First-principles data

LaRuRh in Imma, no. 74 was studied in PET-OMat-S (machine-learned potential) (remark: without LO-TO splitting), where its ω$_{max}$(Γ) equals 226 cm⁻¹. CrTaF$_6$ in Fm-3m, no. 225 was studied in PET-OMat-S (machine-learned potential) (remark: without LO-TO splitting), where its ω$_{max}$(Γ) equals 566 cm⁻¹. NbAu$_2$ in P6/mmm, no. 191 (at 12 GPa) was studied in optB88-vdW (remark: without LO-TO splitting), where its ω$_{max}$(Γ) equals 191 cm⁻¹. Within GGA-PBEsol, SrTiPt$_2$Ga in I-4m2, no. 119 ((001) biaxial strain, ε = -0.5%) (remark: without LO-TO splitting) is found to have an ω$_{max}$(Γ) of 250 cm⁻¹. Ti2GaO in R3m was studied in GGA-PBEsol (remark: without LO-TO splitting), where its ω$_{max}$(Γ) equals 521 cm⁻¹. YSi2 in P6/mmm (+2.4% shear strain between [0001] and [1-100]) was studied in HSE (remark: without LO-TO splitting), where its ω$_{max}$(Γ) equals 420 cm⁻¹. Within MACE-MPA-0 (machine-learned potential), 1T-palladium diselenide (+2% strain along [0001], no Poisson relaxation) (remark: without LO-TO splitting) is found to have an ω$_{max}$(Γ) of 191 cm⁻¹. Experimentally, unstrained PdSe2 (orthorhombic puckered pentagonal layered, Pbca) has a highest zone-centre phonon of 271.5 cm⁻¹ (300 K, Raman). Within r²SCAN, nickel stannate in R3c, no. 161 (remark: not the ground state; without LO-TO splitting) is found to have an ω$_{max}$(Γ) of 690 cm⁻¹. MoVC in I-42d, no. 122 was studied in GGA-PBEsol (remark: without LO-TO splitting), where its ω$_{max}$(Γ) equals 737 cm⁻¹. Within GGA-PBEsol, B$_2$NSb in R3m, no. 160 (remark: without LO-TO splitting) is found to have an ω$_{max}$(Γ) of 1085 cm⁻¹. Within PET-MAD-S 1.6 (machine-learned potential), ZrSn$_3$S$_8$ in R-3m, no. 166 (remark: without LO-TO splitting) is found to have an ω$_{max}$(Γ) of 332 cm⁻¹. Within HSEsol, ZrPt$_2$ in Immm, no. 71 (remark: without LO-TO splitting) is found to have an ω$_{max}$(Γ) of 171 cm⁻¹.